First-principles data

| compound | symmetry | system | functional | remark | result | expt. |
|---|---|---|---|---|---|---|
| ZrSiC₂ | P3m1 | neutral vacancy on the C sublattice (next to 1 Si and 3 Zr), vs. pure elements, 32 atoms/cell | revPBE | doubtful: it includes the strain energy of another functional's geometry | formation energy 1.0 eV | - |
| ZrGeO₄ | I4₁/a | - | GLLB-SC | - | calculated Eg^dir 6.933 eV | - |
| ordered In₀.₅Ga₀.₅S | P6₃mc | - | PBE+D3(BJ) | - | calculated band-gap energy 1.0 eV | - |
| YAlGe | Cmcm | (100) facet, 4.1-Å-thick slab | DFT (LDA) | - | average DOS within approximately ±0.2 eV of the Fermi level 0.433 states/eV per atom | - |
| CdZnNF | P3m1 | - | SevenNet-0 (machine-learned potential) | - | second-order elastic constant C44 7.89 GPa; VRH Poisson's ratio 0.311; longitudinal sound velocity vl (polycrystalline) 3.203 km s⁻¹; polycrystalline transverse sound velocity 1.678 km s⁻¹; elastic-constant Debye temperature TD 219.7 K | - |
| TlSbO₂ | P4mm | biaxially strained by -2.25% in the ordered crystal's own (001) plane | revTPSS | - | calculated largest energy gap near the Fermi level 1.073 eV; calculated electronic gap between occupied and empty levels 1.073 eV | - |
| Hf₂SnS₆ | C2/m | ultrathin sheet, 2L | optB88-vdW | - | calculated band-gap energy 1.0 eV | - |
| In2AlGaS6 | R3 | - | DFT (PBEsol) | - | E_f -0.7 eV atom⁻¹ | - |
| In₂Ga₂AlP₅ | Imm2 | - | optB88-vdW | - | electron effective mass m* 0.15 m_e | - |
| AlN | - | (11-20) facet, 9.3-Å-thick slab | DFT (LDA) | - | E_vac − E_CBM 2.8 eV | AlN (P63mc): electron affinity 1.9 eV |
| ZnSe | - | (110) facet, 15.9-Å-thick slab | r2SCAN+D3(BJ) | - | E_vac − E_CBM 3.7 eV | electron affinity 4.12 eV ((110) face, photoemission ionisation energy minus band gap) |
| β-Si₃N₄ | - | C atom occupying a N lattice site (site 2 of 2), 1 in every 16 substituted | HSE06@PBE | - | calculated largest energy gap near the Fermi level 2.427 eV; calculated electronic gap between occupied and empty levels 1.716 eV; net spin magnetic moment per cell 1 Bohr magnetons; highest spin moment of any atom 0.228 Bohr magnetons | undoped Si3N4 (amorphous): band gap 5.0 eV (stoichiometric) |